Simulation summary

When LiBS2 (I-42d) is calculated with SevenNet-0+D3(BJ) (machine-learned potential), the volume per atom is 14.6 Å³/atom. We ran r2SCAN+D3(BJ) on HfVSe3Te (P3m1) and found that its formation energy is -0.98 eV per atom. When Cu2NbNi (Pmmn) is calculated with r2SCAN+rVV10, the electronic density of states near the Fermi level (within about 0.2 eV) is 0.581 states/eV per atom. We ran MS1 on CsZn2BO3Cl2 (R32) and found that its formation energy is -1.90 eV per atom. When N2TaZr (P-62m) (lattice parameters set to TaNbN2 values) is calculated with MS2, the electronic density of states near the Fermi level (within about 0.4 eV) is 0.465 states/eV per atom. When Ba2ZrSnO6 (Fm-3m) is calculated with r²SCAN (remark: doubtful: the cell and its end members may not have kept one structure), the ΔE_mix vs. I4/mcm BaZrO3 and I4/mcm BaSnO3 is -25.27 meV per atom. We ran PET-MAD-S 1.6 (machine-learned potential) on KSScTe (R3m) and found that its volume per atom is 27.4 Å³/atom. We ran r²SCAN on kesterite Ag2Se4SiZn and found that its CBM effective mass is 0.14 m₀. We ran HSE on Y3AgGa2 (P4/mmm) (on the lattice of Sc3AgGa2) (remark: without LO-TO splitting) and found that its highest-frequency Γ mode without LO–TO splitting is 216 cm^-1. We ran SevenNet-l3i5+D3(BJ) (machine-learned potential) on CsNa2LaI6 (R3) and found that its formation energy is -1.68 eV per atom. When Ag3Ga2InPd3Pt3 (Cmm2) is calculated with PET-MAD-S 1.6 (machine-learned potential), the speed of sound (shear waves, polycrystal) is 1.871 km s⁻¹ and the elastic-constant Debye temperature T_D is 249.1 K. We ran r²SCAN on Ag7Cu (Fm-3m) and found that its volume per atom is 16.6 Å³/atom. We ran r²SCAN on ordered HgS0.5Se0.25Te0.25 (Amm2) (lattice parameters set to Cd4S2SeTe values) (remark: without LO-TO splitting) and found that its highest-frequency Γ mode without LO–TO splitting is 254 cm^-1. We ran LDA on ordered Cd0.75Zn0.25Se0.75Te0.25 (Cm) (uniaxial [100] strain of +1.5%, laterally clamped) (remark: doubtful: the gap is so narrow that the bands may be crossed or inverted) and found that its calculated band gap is 0.12 eV. When AsCaSiZn2 (I4mm) is calculated with TM, the formation energy is -0.35 eV per atom. When GeScTi (P4/nmm) is calculated with optB86b-vdW, the volume per atom is 18.4 Å³/atom. We ran HISS+SOC on ScLiS2 (P3m1) and found that its calculated band gap is 3.44 eV. We ran r²SCAN on Ge4PbSSe4 (R3m) and found that its volume per atom is 24.3 Å³/atom. We ran GGA-PBEsol on Ba2O5Sb2 (P21/c) and found that its calculated band gap is 1.62 eV. When ordered HfZrCo2Zn0.5Cd0.5 (C2) is calculated with GGA-PBEsol, the volume per atom is 15.7 Å³/atom. In the lab, Hf3N4 (I-43d) shows a volume of 10.75 Å³/atom (diffraction). When cubic Hf3N4 (I-43d) is calculated with PET-OMAD-S (machine-learned potential), the volume per atom is 10.5 Å³/atom. When Rb2S (cubic, Fm-3m) is measured, the formation enthalpy is -361.1 kJ/mol (298 K). When Rb2S (P42/mnm) is calculated with MACE-MPA-0+D3(BJ) (machine-learned potential), the formation energy is -0.98 eV per atom. We ran HSE on CaLaPdZn (F-43m) and found that its formation energy is -0.55 eV per atom. We ran HSE on Cl4CsKPd (Pmmm) and found that its calculated lowest direct band-gap energy E_dir is 3.241 eV.